Computed values

## Mg2Cu5 (I4/mmm), +1.5% biaxial strain in the (001) plane
PET-MAD-S 1.6 (machine-learned potential) results
volume: 13.6 Å³/atom

## TiTaNb5N7 (I4mm), +1.2% shear strain between [001] and [100]
r2SCAN meta-GGA results
mean density of states in a window of roughly ±0.4 eV centred on E_F: 0.429 states/eV per atom

## Mn₂AuIn (P4/mmm), -2% equibiaxial strain in (110)
DFT (PBE) results
volume: 16.8 Å³/atom

## IrCu2NiAl4 (Pmm2), on the lattice of IrPt2NiAl4
DFT (PBEsol) results
mean density of states in a window of roughly ±0.2 eV centred on E_F: 0.331 states/eV per atom

## lanthanum yttrium oxide (LaYO₃) (P3m1)
PW91 results
calculated band gap: 3.98 eV

## HfSi₃C₂Ge₂ (P3m1), P = 15 GPa
PET-OMat-S (machine-learned potential) results
volume: 13.5 Å³/atom

## SrMg2 (I4/mmm)
DFT (PBE) results
density: 2.362 g cm⁻³
average nearest-neighbor distance ⟨d_NN⟩: 3.312 angstrom
cell length a: 3.928 angstrom
c: 12.41 angstrom
shortest Mg nearest-neighbor distance: 3.144 angstrom

## Ti3NbB4 (Pm), -2.4% biaxial strain in the (010) plane
DFT (PBEsol) results
mean density of states in a window of roughly ±0.2 eV centred on E_F: 0.457 states/eV per atom

## wurtzite AlN (P63mc)
PET-MAD-S 1.6 (machine-learned potential) results
Voigt–Reuss–Hill shear modulus: 126.9 GPa
isotropic Young's modulus in the Voigt–Reuss–Hill (VRH) scheme: 312.2 GPa
elastic stiffness constant C11: 379.6 GPa
elastic stiffness constant C12: 118.4 GPa
elastic stiffness constant C13: 95.70 GPa
elastic stiffness constant C33: 359.4 GPa
observed: shear modulus = 131 GPa, Young's modulus = 345 GPa (298 K), C11 = 410 GPa (wurtzite, 300 K), C12 = 140 GPa, C13 = 99 GPa (wurtzite, 298 K), C33 = 395 GPa (hexagonal, single crystal, 298 K)

## NbW3C4 (Imm2), -3% biaxial strain in the (100) plane
DFT (PBE) results
volume: 10.4 Å³/atom

## PbMoO₅ (Amm2)
DFT-LDA results
remark: doubtful: the gap is so narrow that the bands may be crossed or inverted
calculated band gap: 0.03 eV

## Ga3AlO6 (R3)
DFT (PBE) results
CBM effective mass: 0.28 m_0

## W₃Ag (P2/m), P = 7.5 GPa
EAM (force field) results
volume: 16.2 Å³/atom

## VNbO₄ (Cmmm), alternating spin-up and spin-down (110) planes
DFT (PBEsol) results
net magnetic moment μ: 0.00 μB/atom

## Ba₂ScTaO₆ (Pmm2), -1.5% uniaxial deformation along [100]
B3LYP results
calculated band gap: 3.13 eV
observed: unstrained Ba2ScTaO6 (Fm-3m): band gap = 4.66 eV (powder, diffuse reflectance)

## IrRuNi₆Si₈ (Pm)
DFT (PBEsol) results
volume: 12.3 Å³/atom

## WMo3C4 (P63/mmc), -2.4% biaxial strain in the (0001) plane
DFT-LDA results
mean density of states in a window of roughly ±0.4 eV centred on E_F: 0.296 states/eV per atom
elastic strain energy: 28.03 meV per atom
direction-averaged in-plane stress σ_ip (positive for tension): -19.61 GPa

## Nb₂MoRu₉ (P4/mmm), P = 2 GPa
TPSS results
mean density of states in a window of roughly ±0.4 eV centred on E_F: 1.020 states/eV per atom

## K₅PS₄Cl₂ (Amm2)
PET-OMAD-S (machine-learned potential) results
compression modulus: 15 GPa

## ScTi₃C₄ (Cmmm), -3% equibiaxial strain in (010)
PET-MAD-S 1.6 (machine-learned potential) results
elastic strain energy: 33.92 meV per atom
direction-averaged in-plane stress σ_ip (positive for tension): -18.23 GPa

## eskolaite (chromium(III) oxide), -2.25% uniaxial deformation along [0001]
rigid-ion Morse (force field) results
elastic strain energy: 3.935 meV per atom
uniaxial stress σ (positive in tension): -5.613 GPa

## CuBr-IV (P4/nmm), +2.25% biaxial strain in the (001) plane
PBE+D3(BJ) results
remark: doubtful: the cell may not be fully relaxed
total (electronic + ionic) dielectric constant: 10.9
observed: unstrained CuBr (sphalerite, F-43m): static permittivity = 7.9

## Pb₃Hf₂SnO₉ (Pm)
rSCAN results
calculated band gap: 3.24 eV

## Pt₆Ge₂Si (P-6), -0.8% equibiaxial strain in (11-20)
r2SCAN meta-GGA results
mean density of states in a window of roughly ±0.2 eV centred on E_F: 0.190 states/eV per atom
elastic strain energy: 0.286 meV per atom
direction-averaged in-plane stress σ_ip (positive for tension): -0.467 GPa

## ScGaP₂O₈ (P-4), -1% equibiaxial strain in (001)
DFT (PBEsol) results
cell length a: 5.119 angstrom
c: 7.768 angstrom
density: 2.485 g cm⁻³
average nearest-neighbor distance ⟨d_NN⟩: 1.599 angstrom
shortest Sc–neighbor distance in the first coordination shell: 1.954 angstrom
longest center-to-vertex distance in the Sc coordination polyhedron: 1.954 angstrom

## Mn₃PtF₈ (P-42m)
PET-OMat-S (machine-learned potential) results
frequency of the lowest Γ-point optical mode (negative values denote imaginary frequencies): -146.4 1/cm

## Pt₃Ir₅Si₄ (P3m1)
DFT (PBEsol) results
ΔE_f: -0.48 eV/atom

## simple cubic bismuth
DFT-LDA results
mean density of states in a window of roughly ±0.2 eV centred on E_F: 0.539 states/eV per atom
mean carrier speed at the Fermi energy: 17.18 10⁵ m/s

## MgGdGa (P-62m)
DFT (PBEsol) results
cell length a: 7.249 angstrom
c: 4.419 angstrom
density: 6.224 g cm⁻³
average nearest-neighbor distance ⟨d_NN⟩: 2.896 angstrom

## ordered Zr₀.₅Ti₀.₅Si₂ (C2/m)
TPSS results
calculated band gap: 0.00 eV

## Pt10AuAlP2 (Pmmm), +1.5% biaxial strain in the (001) plane
DFT (PBE) results
cell length a: 3.969 angstrom
b lattice parameter: 7.195 angstrom
c: 7.737 angstrom
density: 16.81 g cm⁻³
average nearest-neighbor distance ⟨d_NN⟩: 2.517 angstrom
shortest Au–neighbor distance in the first coordination shell: 2.886 angstrom

## epsilon-Ag₃Sn (Pmmn), under biaxial strain of +1.5% in the (001) plane, other dimensions fixed
PBE+D3 results
mean density of states in a window of roughly ±0.2 eV centred on E_F: 0.286 states/eV per atom